Computed values

CoHg3RbF9 in P-6c2 was studied in PBE+U, where its ΔEf equals -1.99 eV/atom.
Within MACE-MPA-0 (machine-learned potential), Hf2CO2 in I4/mmm (remark: doubtful: it includes the strain energy of another functional's geometry) is found to have a ΔEf of -1.36 eV/atom.
Al9WTaTi in Fmm2 was studied in RPBE (remark: doubtful: it includes the strain energy of another functional's geometry), where its ΔEf equals -0.29 eV/atom.
Within PET-OMat-S (machine-learned potential), NbW2Re in P4mm is found to have a ΔEf of -0.08 eV/atom.
Within RPBE, NbYO4 in P2/c is found to have a ΔEf of -3.08 eV/atom.
Within PBE+U, Cr3YCa2O8 in P4/mmm is found to have a ΔEf of -2.80 eV/atom.
Cr4NiMgO8 in F-43m was studied in LDA (remark: doubtful: it includes the strain energy of another functional's geometry), where its ΔEf equals -2.16 eV/atom.
Within PET-MAD-S 1.6 (machine-learned potential), MgIn2As2 in R-3m is found to have a ΔEf of -0.42 eV/atom.
FeNi2 in I4/mmm was studied in AM05, where its ΔEf equals -0.05 eV/atom.
ordered Sn0.75Si0.25 in R3m was studied in MACE-MPA-0 (machine-learned potential), where its ΔEf equals 0.11 eV/atom.
PdPtSi2 in P21/m was studied in PBEsol, where its ΔEf equals -0.70 eV/atom.
Within PET-MAD-S 1.6 (machine-learned potential), ordered Hf0.25Zr0.5Ti0.25N in Imm2 is found to have a ΔEf of -1.91 eV/atom.
Within r2SCAN, AuInSe in P4/mmm (remark: doubtful: it includes the strain energy of another functional's geometry) is found to have a ΔEf of 0.12 eV/atom.
CaCu5-type Co5Th was studied in PET-OMat-S (machine-learned potential), where its ΔEf equals -0.13 eV/atom. Experiment gives it a formation enthalpy of -102 kJ/mol, or -0.176 eV per atom (give or take 0.024, by direct synthesis calorimetry).
TaLi7O6 in R3 was studied in MACE-MPA-0 (machine-learned potential), where its ΔEf equals -2.31 eV/atom.
ordered In0.4Ga0.6P in C2 was studied in r2SCAN (remark: doubtful: it includes the strain energy of another functional's geometry), where its ΔEf equals -0.45 eV/atom.
Within PBE, NiV2S4 in C2/m is found to have a ΔEf of -0.81 eV/atom.
Ga5InAs2Sb4 in P3m1 was studied in PBEsol, where its ΔEf equals -0.16 eV/atom.
Co4YB in P6/mmm (spin-polarized, FM) was studied in r2SCAN (remark: doubtful: it includes the strain energy of another functional's geometry), where its ΔEf equals -0.23 eV/atom.
Ga4N2PAs in Pm was studied in PBEsol, where its ΔEf equals -0.17 eV/atom.
Within PBEsol, ordered K1.5Li1.5P0.5As0.5 in R3m is found to have a ΔEf of -0.45 eV/atom.
Within LDA, CdI2-type PtSe2 is found to have a ΔEf of -0.42 eV/atom.
SiO2 in Ima2 was studied in rSCAN, where its ΔEf equals -3.06 eV/atom. Measurements on SiO2 (α-quartz, P3121) find a formation enthalpy of -911 kJ/mol (298 K).
ordered Sn0.5Ge0.5S0.5Se0.5 in Pmc21 was studied in r²SCAN+rVV10, where its ΔEf equals -0.38 eV/atom.
Ga2PCl in R-3m was studied in PBEsol, where its ΔEf equals -0.32 eV/atom.
Within PBE, Zn3AgSbO6 in R-3c is found to have a ΔEf of -0.96 eV/atom.
Within PBEsol, Zn17Th2 in R-3m is found to have a ΔEf of -0.23 eV/atom.
ScMnPt in Amm2 was studied in PBE, where its ΔEf equals -0.65 eV/atom.
Ni2IrPtSi4 in Pm was studied in vdW-DF2, where its ΔEf equals -0.35 eV/atom.
Within PBEsol, Ti4SiGe3 in Pmm2 is found to have a ΔEf of -0.45 eV/atom.
V3WSi2Ge2 in Pm was studied in PBEsol, where its ΔEf equals -0.22 eV/atom.
Within LAK, rhombohedral NbNaO3 in R3c (remark: doubtful: it includes the strain energy of another functional's geometry) is found to have a ΔEf of -2.72 eV/atom. Experimentally, NbNaO3 (rhombic, Pbcm) has a formation enthalpy of -1325 kJ/mol (298 K).